Simulation summary

LiCo2Ge (I4/mmm)
functional: OFR2
computed band gap: 0.0 eV

NaHClBr (Cm), -0.75% (100) biaxial strain
functional: r²SCAN
remark: without LO-TO splitting
highest zone-center phonon: 1347 cm-1

InAl2P3 (Imm2), at 3 GPa
functional: AM05
computed smallest direct gap: 1.544 eV

PbS2 (P63mc)
functional: r2SCAN+D3(BJ)
density: 6.201 g/cm³
mean distance to the nearest neighbour: 2.684 Å
lattice constant a: 3.821 Å
lattice constant c: 11.49 Å
mean distance from the Pb site to its 6 nearest neighbours: 2.685 Å

ZrMgO3 (Imma)
functional: HSE
computed band gap: 4.8 eV

CdZn3Sn2O8 (R-3m)
functional: r²SCAN
lowest optical phonon at the zone centre (negative if imaginary): 86.70 cm⁻¹

Zn4SSe2Te (I-4)
functional: r²SCAN
static dielectric constant: 10

SiSSe (C2/m)
functional: r2SCAN+D3(BJ)
lowest optical phonon at the zone centre (negative if imaginary): 61.23 cm⁻¹

Pb5STe4 (R3m)
functional: GGA-PBEsol
computed smallest direct gap: 0.776 eV

PbS (P21/m), under 6 GPa
functional: LDA
remark: without LO-TO splitting
highest zone-center phonon: 278 cm-1
observed: PbS (Fm-3m) at ambient pressure: highest zone-centre phonon = 65 cm⁻¹ (at 300 K)

AlBP2 (P3m1), under 5 GPa
functional: PBEsol on HSE06 bands + SOC
electron mobility at 300 K (mean over directions): 707.2 cm²/(V s)
electron mobility at 300 K (in the basal plane): 635.4 cm²/(V s)
electron mobility at 300 K (along c): 850.8 cm²/(V s)
hole mobility at 300 K (mean over directions): 342.7 cm²/(V s)
hole mobility at 300 K (in the basal plane): 418.1 cm²/(V s)
hole mobility at 300 K (along c): 192.1 cm²/(V s)

ZnPdPtSc (I-4m2)
functional: r²SCAN
volume: 16 Å³/atom

Ru5Ta2W (Fmm2)
functional: r²SCAN
volume: 15 Å³/atom

ZnMg3S3Se (R3m)
functional: GGA-PBEsol
volume: 23 Å³/atom

CuPt2Nb (Pmmm)
functional: HSE
density of states within about 0.2 eV of the Fermi level: 0.387 states/eV per atom
mean Fermi velocity: 7.351 10⁵ m/s
shear modulus (Hill average): 101.4 GPa
Young's modulus (Hill average): 266.1 GPa
Poisson's ratio (Hill average): 0.312
longitudinal speed of sound in a polycrystal: 4.925 km/s

Sr4As2HBr (R-3m)
functional: GGA-PBEsol
static dielectric constant: 19

PtK2S2 (Cmc21), under 1 GPa
functional: WC
computed smallest direct gap: 1.665 eV

Gd3CsNa2S6 (C2/m)
functional: HSE
formation energy: -1.9 eV/atom

defect stannite ZnGa2Se4 (I-42m)
functional: GGA-PBEsol
remark: doubtful
mean electronic relative permittivity: 8.200
long-wavelength refractive index (mean over directions): 2.864

Ga3In3Sb2P4 (Cm), -0.8% (001) biaxial strain
functional: r²SCAN
remark: without LO-TO splitting
highest zone-center phonon: 347 cm-1

Zn4SSeTe2 (Cm)
functional: vdW-DF3-opt2
volume: 25 Å³/atom

ScMgTlI2Br4 (C2)
functional: GGA-PBEsol
transverse speed of sound in a polycrystal: 1.203 km/s
elastic Debye temperature: 123.8 K

Co2LaB2 (I4/mmm), under 12 GPa
functional: LDA
computed band gap: 0.0 eV
observed: Co2LaB2 (I4/mmm) at ambient pressure: band gap = 0 eV (metallic, no gap)

CuIr2Y3 (P4/mmm)
functional: MACE-MPA-0 (machine-learned potential)
elastic constant C44: 41.66 GPa
Poisson's ratio (Hill average): 0.346
longitudinal speed of sound in a polycrystal: 3.921 km/s
transverse speed of sound in a polycrystal: 1.903 km/s
elastic Debye temperature: 232.2 K

La6Sb3Se2S (C2/m), ε_[010] = -1.5%, uniaxial
functional: r²SCAN
longest distance from La to its first shell of neighbours: 3.225 Å
mean transverse strain: 0.153 %

Sr3SSe2 (P-3m1)
functional: HISS
computed band gap: 3.5 eV

CoAs2 (P21/c), +1% uniaxial strain along [010]
functional: r²SCAN
longest distance from Co to its first shell of neighbours: 2.399 Å
mean transverse strain: -0.132 %

Ga2AlMo3Sb3 (Fmm2)
functional: HSE
computed band gap: 0.0 eV

SnSi4C5 (Imm2)
functional: GGA-PBEsol
highest zone-centre vibration of the computed cell: 863.4 cm⁻¹
hole mass (harmonic mean over directions): 0.581 m_e

WMoO4 (P-421m)
functional: PBEsol+DMFT
largest lasting moment of a d shell in the paramagnet: 0.221 μB
largest instantaneous moment of a d shell: 1.639 μB
mass enhancement of the quasiparticles: 1.229

AgCuCdSiSe4 (I-4)
functional: SevenNet-0 (machine-learned potential)
shear modulus (Hill average): 13.71 GPa
Young's modulus (Hill average): 37.86 GPa
elastic constant C11: 68.54 GPa
elastic constant C12: 49.58 GPa
elastic constant C13: 46.18 GPa
elastic constant C33: 58.54 GPa

Co2W (Immm)
functional: PBEsol+SOC
density of states within about 0.2 eV of the Fermi level: 1.289 states/eV per atom
largest spin moment on one atom: 0.460 μB
largest orbital moment on one atom, in size: 0.051 μB